At the DFT-r2SCAN level, ordered Sr₀.₅Ca₀.₅LiP (P3̄m1, trigonal) shows an average volume per atom of 20.6 Å^3/atom.
According to DFT-PBEsol, ordered Mg₀.₂Zn₀.₈Se₀.₈Te₀.₂ (Cm, monoclinic) has an average volume per atom of 24.2 Å^3/atom.
At the HISS level, ordered NaSn₀.₅Ge₀.₅Br₃ (R3, rhombohedral) (remark: doubtful: the cell's symmetry or starting geometry may have kept it from a lower structure) shows an average volume per atom of 31.2 Å^3/atom.
In experiments on SrMoO4 (I41/a), the volume is 14.64 Å³/atom (298 K, diffraction). At the DFT-PBEsol level, tetragonal strontium molybdate shows an average volume per atom of 14.4 Å^3/atom.